DFT results

Calculations on WCoNi2(111) (No. 139) with r2SCAN yield a work function of 4.78 eV.
With r2SCAN, we obtain for the (001) surface of CsSc4SnO2Te2 (P4/mmm) a work function of 0.85 eV.
With LDA, we obtain for La5Sc(010) (No. 63) a work function of 3.38 eV.
With r2SCAN, we obtain for the (100) surface of rock-salt ZrC (Fm-3m) a work function of 4.10 eV. Experiment gives ZrC (Fm-3m) a work function of 3.5 eV.
Calculations on NiAs-type IrSb(10-10) with r2SCAN yield a work function of 4.82 eV.
With PBEsol, we obtain for La4Cu2Te3(20-3) (No. 12) a work function of 3.12 eV.
With r2SCAN, we obtain for the (111) surface of TaOsB (Pnma) a work function of 4.53 eV.
With r2SCAN, we obtain for VAl14(100) (No. 136) a work function of 4.03 eV.